hexagonal HfIr3 (P6_3/mmc, No. 194) by r2SCAN meta-GGA -> atomic volume 15.4 Å3/atom; vs measured: HfIr3 (Pm-3m): volume = 15.23 Å³/atom (diffraction)